Computed values

r²SCAN+rVV10 gives Li2MgTl (space group Fm-3m) a volume of 18.6 Å³/atom. Experiment gives it a volume of 19.68 Å³/atom (diffraction).

r²SCAN gives Sn$_{2}$Hf$_{5}$(01$\bar{1}$8) surface (space group R$\bar{3}$m) a surface energy of 1.58 J/m2.

r²SCAN+rVV10 gives SbTeSe$_{4}$ (space group P2/m) a density of 5.79 g/cm³, an energy above competing phases of 39 meV/atom, a cohesive energy of 2.77 eV/atom and a states at Fermi level of 0.38 per eV per atom.

r²SCAN gives Al$_{3}$Co$_{4}$Fe (space group P4/mmm) (remark: the magnetic order is undecided) a largest atomic moment of 3.04 μB, a magnetisation of 0.70 T, a size of the spin polarisation at Fermi level of 45 % and a lead of parallel spins over the best other order of -1 meV per magnetic atom.

r²SCAN+rVV10 predicts that Sn$_{3}$CaTe$_{4}$(0001) surface (space group R$\bar{3}$m) has a surface energy of 0.40 J/m2.

r²SCAN+rVV10 gives BiInK$_{2}$ (space group Pbcm) a bulk modulus of 18 GPa.

r²SCAN predicts that a neutral O vacancy in PbGeO3 (space group R-3) (O-rich) has a defect formation energy of 3.40 eV.

HSE predicts that CaRbSb (space group P4/nmm) has a computed band gap of 2.15 eV.

r²SCAN predicts that Ga$_{2}$Co$_{3}$Ce (space group P$\bar{6}$2m) has a net moment of 0.53 μB/atom.

r²SCAN+U gives a neutral Zn vacancy in Ag2Zn2Mo3O12 (space group P1) (Zn-rich) a defect formation energy of 4.88 eV.

r²SCAN+U predicts that Li2Mn5F12 (space group P21/c) has a density of 3.62 g/cm³ and an energy above competing phases of 19 meV/atom.

r²SCAN+rVV10 predicts that the (100) surface of Ba3AlSb3 (space group Cmce) has a surface energy of 0.43 J/m2.

r²SCAN+rVV10 predicts that GaCuSeS (space group I2$_{1}$2$_{1}$2$_{1}$) has an electrons' distance to the next band at their edge of 1.28 eV, a holes' least distance to the next band, among the states near their edge of 0.03 eV, a hole mass in the lightest direction of 0.62 mₑ, a hole mass in the heaviest direction of 0.92 mₑ, a distance from the holes' edge to the other spin's of 0.00 eV and a holes' distance to the next band at their edge of 0.08 eV.

r²SCAN gives AgKTe (space group P4/nmm) an electronic permittivity by r2SCAN of 5.94.

r²SCAN+rVV10 predicts that Hg8Cd7TaTe8S8 (space group P1) (remark: the magnetic order is undecided) has a net moment of 0.00 μB/atom.

r²SCAN+rVV10 predicts that Ga$_{2}$SbSe (space group P4/mmm) has a density of 6.48 g/cm³, an energy above competing phases of 233 meV/atom, a cohesive energy of 3.10 eV/atom and a states at Fermi level of 0.31 per eV per atom.

r²SCAN predicts that LaSbS (space group Pnma) has an elongation of the equilibrium shape of 1.14, a flatness of the equilibrium shape of 1.01, a share of the equilibrium shape on its main form of face of 28 %, a mean surface energy of the equilibrium shape of 0.613 J/m², a formation energy of a 5 nm particle of -1.694 eV per atom and a sphericity of the equilibrium shape of 0.93.

RPBE predicts that ZnCeGe(10$\bar{1}$4) surface (space group P6$_{3}$/mmc) has an adsorption energy of O by RPBE of -2.29 eV, an adsorption energy of CO by RPBE of -1.26 eV and an adsorption energy of O less that of CO by RPBE of -1.03 eV.

r²SCAN+rVV10 gives SnZnAg$_{2}$SeS$_{3}$ (space group Cm) a shear modulus of 16 GPa and a Young's modulus of 45 GPa.

GGA-PBEsol gives Sn$_{2}$CuLa$_{3}$(001) surface (space group Pnma) a work function of 3.18 eV.

r²SCAN+rVV10, against HSE06's band edges gives a Sn$_\text{Bi}$ center in Bi$_{2}$Sr$_{4}$O (space group I4mm) a defect's acceptor level, above the valence-band top of 0.42 eV, a defect's deepest level, from the nearer band edge of 0.42 eV, a peak of the defect's emission of 0.79 eV and a defect's classical barrier to capture of 0.68 eV.

r²SCAN+rVV10 gives La4Bi3Br (space group I4/mmm) an elongation of the equilibrium shape of 1.06, a flatness of the equilibrium shape of 1, a mean surface energy of the equilibrium shape of 0.61 J/m² and a formation energy of a 5 nm particle of -1.180 eV per atom.

r²SCAN predicts that Mg$_{15}$Si(10$\bar{1}$0) surface (space group P$\bar{6}$m2) has a surface energy of 0.67 J/m2.

r²SCAN gives Pt$_{4}$CaSi$_{2}$(111) surface (space group P4$_{2}$/mnm) a surface energy of 1.45 J/m2.